Calculated properties

Crystal  Symmetry  System  Method  Remark  Result  observed
Ra2LaOsO6  Fm-3m  -  r²SCAN  not the ground state  net magnetic moment 0.30 μB per atom  -
foordite (tin niobate)  -  (001)-plane biaxial strain: -3%  GGA-PBEsol  -  volume 12.4 Å³ per atom  unstrained SnNb2O6 (C2/c): volume = 12.87 Å³/atom (diffraction)
MgCdZn4Te6  P3m1  -  r²SCAN  -  volume 30.5 Å³ per atom  -
HfSSe  P3m1  -  rVV10  without LO-TO splitting  highest zone-center phonon frequency 308 cm⁻¹  -
NaAlSe2  R-3m  -  GGA-PBEsol  -  elastic Debye temperature 337.3 K  -
B4P2AsSb  P3m1  -  r²SCAN  -  formation energy -0.06 eV per atom  -
Lu2ZrRh  P4/mmm  on the lattice of Hf2ZrRh  r²SCAN  -  density of states within about 0.2 eV of the Fermi level 0.907 states/eV per atom; mean Fermi velocity 3.433 10⁵ m/s  -
CaCd2O3  P-3m1  -  N12-SX  -  calculated smallest direct gap 2.292 eV  -